First-principles data

mBEEF gives HgSc2Se4 (P-42m, #111) a mean atomic volume of 30.7 A^3/atom.
HSE06 predicts that Sr6Bi3IBr2 (C2/m) (+1.5% biaxial strain in the (001) plane) has a computed smallest valence-to-conduction band gap at the same k-point of 1.336 eV, a strain energy per atom of 2.549 meV atom⁻¹ and an average in-plane normal stress (+ tensile, − compressive) of 0.679 GPa.
LDA gives GeO8P2Sr (C2/m, #12) a formation energy per atom of -2.62 eV/atom.
HSE06 predicts that AlAsGa2P2 (P-3m1, #164) (in the unit cell of In2AlP2As) has a density of electronic states g(E) within roughly 0.2 eV on either side of the Fermi level of 0.328 states/eV per atom.
r²SCAN predicts that InN4Sc2Y (Cmmm, #65) (biaxial ε∥ = -0.5%, (001) plane) has a strain energy per atom of 0.930 meV atom⁻¹ and an average in-plane normal stress (+ tensile, − compressive) of -2.078 GPa.
HSE06 gives GePtY2 (Amm2, #38) a lowest Γ-point phonon frequency excluding acoustic modes (imaginary reported as negative) of 85.67 1/cm.
r²SCAN predicts that C2Ge3Sn3 (R3m, #160) has a lowest Γ-point phonon frequency excluding acoustic modes (imaginary reported as negative) of 26.70 1/cm.
HSE06 predicts that CuPtTi4 (P4/mmm, #123) has a formation energy per atom of -0.43 eV/atom.
PET-OMAD-S (machine-learned potential) gives CdTe5Zn4 (R3m, #160) a mean atomic volume of 29.2 A^3/atom.
r²SCAN gives Ba2MgO6Se (Fm-3m, #225) a computed Eg of 1.52 eV.
SevenNet-0 (machine-learned potential) predicts that CoIn2 (I4/mcm, #140) has a mean atomic volume of 19.1 A^3/atom. When CoIn2 (Fddd) is measured, the volume is 18.46 Å³/atom (diffraction).
MS2 predicts that VGaF6 (R-3) (+2.25% biaxial strain in the (0001) plane) has a largest atomic spin magnetic moment of 1.817 μB.